DFT results

Q: What does HSE06@PBE give for tungsten trioxide (space group #113) (+1.5% strain along [110], no Poisson relaxation)?
A: The calculated electronic band gap is 3.03 eV.
In the lab, unstrained WO3 (P21/c) shows a band gap of 2.7 eV.

Task: estimate the MACE-MPA-0 (machine-learned potential) result for SnWO5 (space group #38) (+2% (010) biaxial strain, out-of-plane dimension fixed).
Answer: energy relative to the unstrained structure 14.52 meV/atom and half-trace of the in-plane stress tensor (compression negative) 7.460 GPa

Task: estimate the PET-OMAD-S (machine-learned potential) result for TlTi5S8 (space group #12) (under biaxial strain of +1.2% in the (001) plane).
Answer: volume per atom 18.0 Å³ per atom

Q: What does PET-MAD-S 1.6 (machine-learned potential) give for NaTlTe2 (space group #119)?
A: The volume per atom is 31.9 Å³ per atom.

Q: What does GGA-PBEsol give for In2GaSb3 (space group #156) (under biaxial strain of +1% in the (0001) plane)?
A: The energy relative to the unstrained structure is 1.741 meV/atom and the half-trace of the in-plane stress tensor (compression negative) is 0.872 GPa.

Task: estimate the GGA-PBEsol result for α-quartz silica (at p = 16 GPa).
Answer: electron effective mass m* 0.46 m_e
In the lab, SiO2 (amorphous) shows an electron mass of 0.5 m_e (film, tunnelling effective mass, thermally grown thin oxide, Fowler-Nordheim tunnelling).

Task: estimate the PBE+D3(BJ) result for MoReS4 (space group #164) (at p = 4 GPa).
Answer: lattice parameter a 3.100 Å, c-axis lattice parameter 23.10 Å, D_calc 7.090 g/cm3, average nearest-neighbor distance ⟨dNN⟩ 2.384 Å, shortest Mo–neighbor distance in the first coordination shell 2.384 Å and d_max from Mo to its first coordination shell 2.385 Å

Task: estimate the TPSS result for LaMn2Ge2C (space group #123).
Answer: DOS near EF (about ±0.2 eV) 0.608 states/eV per atom, spin polarisation in the vicinity of the Fermi level -7.92 % and maximum local spin moment 0.702 μB

Q: What does HSEsol give for ordered TlI0.5Br0.5 (space group #123)?
A: The calculated direct band gap is 2.099 eV.

Task: estimate the RPBE result for TaNbO5 (space group #107) (at p = 4 GPa).
Answer: calculated electronic band gap 1.44 eV

Task: estimate the GGA-PBEsol result for YScInN3 (space group #107) (remark: doubtful).
Answer: electron effective mass m* 0.28 m_e

Q: What does GGA-PBEsol give for RbCuVN2 (space group #115)?
A: The DOS near EF (about ±0.2 eV) is 0.406 states/eV per atom, the spin polarisation in the vicinity of the Fermi level is 44.91 % and the maximum local spin moment is 0.678 μB.

Task: estimate the GGA-PBEsol result for wurtzite cadmium sulfide (uniaxial strain ε = +2% along [11-20]) (remark: without LO-TO splitting).
Answer: ω_max(Γ) 294 cm-1
Experiment gives CdS (F-43m) a highest zone-centre phonon of 246 cm⁻¹ (film, 4.1 nm, 100 K, in situ resonant Raman).

Task: estimate the GGA-PBE result for Mg4S2SeTe (space group #156) (under biaxial strain of -1.5% in the (0001) plane).
Answer: lattice parameter a 4.152 Å, c-axis lattice parameter 13.97 Å, D_calc 2.928 g/cm3, average nearest-neighbor distance ⟨dNN⟩ 2.518 Å, shortest Te–neighbor distance in the first coordination shell 2.706 Å and d_max from Te to its first coordination shell 2.801 Å

Task: estimate the r2SCAN meta-GGA result for TaNb5C6 (space group P-6) (-1% biaxial strain in the (0001) plane).
Answer: lattice parameter a 5.258 Å, c-axis lattice parameter 6.050 Å, D_calc 8.225 g/cm3, average nearest-neighbor distance ⟨dNN⟩ 2.162 Å, shortest Nb–neighbor distance in the first coordination shell 2.144 Å and d_max from Nb to its first coordination shell 2.209 Å

Task: estimate the SevenNet-l3i5 (machine-learned potential) result for cubic double perovskite ScPb2SbO6 (under biaxial strain of -0.5% in the (111) plane) (remark: doubtful: the cells may differ in a second way, such as a distortion that only some of them made, so their differences needn't come from the stated change).
Answer: volume per atom 13.7 Å³ per atom

Q: What does MACE-MPA-0 (machine-learned potential) give for Sc3In3AlN7 (space group #8)?
A: The volume per atom is 11.7 Å³ per atom.

Q: What does GGA-PBEsol give for ordered Zr0.25Hf0.75O2 (space group #10) (remark: doubtful)?
A: The electron effective mass m* is 0.88 m_e.

Task: estimate the r2SCAN meta-GGA result for Ga2Al2PAs3 (space group #115) (under biaxial strain of -1% in the (001) plane).
Answer: lowest ω_opt(Γ) (< 0 if imaginary) 75.65 cm-1, average ε∞ 9.285 and mean long-wavelength refractive index 3.047

Task: estimate the r2SCAN meta-GGA result for In3ScAl2N6 (space group #157).
Answer: electron effective mass m* 0.21 m_e

Task: estimate the PET-MAD-S 1.6+D3(BJ) (machine-learned potential) result for BeAl2P2S (space group #187).
Answer: lowest ω_opt(Γ) (< 0 if imaginary) -64.12 cm-1

Task: estimate the MACE-MPA-0 (machine-learned potential) result for MnCoSn2O6 (space group R3) (-3.6% biaxial strain in the (0001) plane).
Answer: energy relative to the unstrained structure 28.35 meV/atom and half-trace of the in-plane stress tensor (compression negative) -10.40 GPa

Q: What does SevenNet-0 (machine-learned potential) give for YIn2GaO6 (space group #146)?
A: The C44 is 52.82 GPa, the Poisson's ratio νH in the Hill approximation is 0.336, the aggregate compressional wave velocity VP is 5.879 km s⁻¹, the transverse elastic wave velocity in the polycrystal is 2.924 km s⁻¹ and the Debye temperature from elastic wave velocities is 417.8 K.

Task: estimate the GGA-PBEsol result for magnesium sulfate (space group #63) (uniaxial strain ε = +1.6% along [010]).
Answer: energy relative to the unstrained structure 0.796 meV/atom and σ (uniaxial, tension positive) 1.858 GPa

Task: estimate the PET-MAD-S 1.6 (machine-learned potential) result for TiAl5 (space group #164).
Answer: compression modulus 88 GPa

Task: estimate the GGA-PBEsol result for CoCu5Sn6 (space group #164) (uniaxial strain ε = +2% along [1-100]).
Answer: volume per atom 18.0 Å³ per atom

Task: estimate the GGA-PBE result for SrAl3Ga (space group Cmme).
Answer: D_calc 3.545 g/cm3, average nearest-neighbor distance ⟨dNN⟩ 2.803 Å, lattice parameter a 6.335 Å, cell parameter along the b axis 11.10 Å and c-axis lattice parameter 6.351 Å

Task: estimate the GGA-PBE result for Zr2FeSe2S2 (space group #8) (under biaxial strain of -0.5% in the (001) plane).
Answer: calculated electronic band gap 0.00 eV

Q: What does PBEsol+D3(BJ) give for AuCu7O4 (space group #10)?
A: The calculated electronic band gap is 0.40 eV.

Task: estimate the GGA-PBEsol result for zirconium monophosphide (space group #225) (at p = 5 GPa).
Answer: volume per atom 17.3 Å³ per atom
As measured, ZrP (Fm-3m) at ambient pressure has a volume of 18.30 Å³/atom (diffraction).

Task: estimate the GGA-PBEsol result for CdZnTe2 (space group P3m1).
Answer: lattice parameter a 4.410 Å, c-axis lattice parameter 7.301 Å, D_calc 5.846 g/cm3, average nearest-neighbor distance ⟨dNN⟩ 2.673 Å and minimum Cd–neighbor distance d_min 2.764 Å

Task: estimate the PBE+D3(BJ) result for ordered Mg0.5Zn0.5Cl2 (space group #12).
Answer: compression modulus 23 GPa